crystal & symmetry & case & method & calculated Eg [eV] & lab value \\
\hline
Sn5Ge3Si4 & P3m1 & -3% [1-100] uniaxial strain & DFT (PBEsol) & 0.0 & - \\
Ga2ScN3 & P63mc & on the lattice of Ga2AlN3 & DFT (r2SCAN) & 3.2 & - \\
cubic CdF2 & - & - & GW (G0W0@PBE) & 5.3 & band gap = 8.0 eV (approximate) \\
TaWN2 & P-3m1 & - & DFT (r2SCAN) & 0.0 & - \\
TaW3S8 & Pmm2 & -1% (010) biaxial strain & GFN1-xTB (tight binding) & 0.0 & - \\
GeSiO4 & Cmmm & +3% biaxial strain in the (001) plane, other dimensions held & DFT (PBE) & 2.5 & - \\
NbWCo6 & P-6m2 & spins alternating (0001) planes & DFT (PBEsol) & 0.0 & - \\
SnS2 & - & two-dimensional crystal, uniaxially strained by -1.6% along a shortest lattice vector & HSE06@PBE & 2.3 & - \\
Sn4SSeTe2 & - & sheet & hybrid DFT (HSE06) & 0.9 & - \\
FeBr2 & - & two-dimensional crystal, with the lattice vectors of FeCl2 & DFT (PBEsol) & 0.0 & - \\
A-type La2O3 & - & -2% (0001) biaxial strain & GW (G0W0@PBE) & 5.3 & unstrained La2O3 (P-3m1): band gap = 5.34 eV (optical spectra) \\
ScF3 & Pm-3m & - & PBE0 & 9.6 & - \\
SnGe3Si12 & R3m & - & HSEsol & 0.4 & - \\
SnSe & - & sheet & hybrid DFT (HSE06) & 1.4 & - \\
GeS2 & I-42d & +1% [110] uniaxial strain & HSE06@PBE & 3.6 & unstrained GeS2 (phase not stated): band gap = 3.4 eV \\
Cd3ZnS4 & Pm & -0.5% (001) biaxial strain & DFT (PBEsol) & 1.1 & - \\
Ge2VSbSe5 & P3m1 & - & rVV10 & 0.0 & - \\
ScPb2TaO6 & Pmm2 & +2% axial strain along [001] at fixed cross-section & DFT (PBE) & 2.5 & - \\
MgGe2SnTe5 & P3m1 & -1.5% axial strain along [0001] at fixed cross-section & DFT (LDA) & 0.0 & - \\
Ca3BiCl3 & Pm-3m & - & AM05 & 1.8 & - \\
quartz (SiO2) & P3_221 & -3.6% [0001] uniaxial strain & HSE06@PBE & 7.6 & unstrained SiO2 (quartz, P3121): band gap = 9.0 eV (approximate) \\
WMoS4 & P-6m2 & -1% (0001) biaxial strain & LDA+SOC & 0.7 & unstrained WMoS4 (alloy, P63/mmc): band gap = 1.4 eV (photoluminescence at ambient conditions) \\
Sn3GeO8 & Cmmm & -1% [010] uniaxial strain & DFT (PBEsol) & 0.9 & - \\
AuBi2Sb2 & Aea2 & - & DFT (r2SCAN) & 0.0 & - \\
cubic WO3 & - & - & GW (G0W0@PBE) & 1.0 & WO3 (P21/c): band gap = 2.7 eV (n-type) \\
Si6GeC5 & P31m & +3% [11-20] uniaxial strain & DFT (PBE) & 1.1 & - \\
HfSiC2 & R3m & +1.5% [1-100] uniaxial strain & GW (G0W0@PBE) & 1.6 & - \\
BSb & - & two-dimensional crystal, -1% in-plane biaxial strain & HSE06@PBE & 0.5 & - \\
W4S7Se & P3m1 & +1% (0001) biaxial strain & optB88-vdW & 0.7 & - \\
Ru3Co6Ag5 & P3m1 & - & DFT (PBE) & 0.0 & - \\
TaMo3C4 & Cmmm & on the lattice of TaNb3C4 & DFT (PBEsol) & 0.0 & - \\
GeHf2N4 & P2_1/m & - & DFT (PBE) & 1.6 & - \\